Computed values

HfO2 in P-3m1
functional: HSE06@PBE
calculated minimum direct band gap: 6.739 eV
expt.: HfO2 (monoclinic, P21/c): smallest direct gap 5.61 eV (powder, 300 K, diffuse reflectance)

Pt₂TiTe₂Se₄, 2D sheet
functional: DFT-PBEsol
enthalpy of formation: -0.52 eV atom⁻¹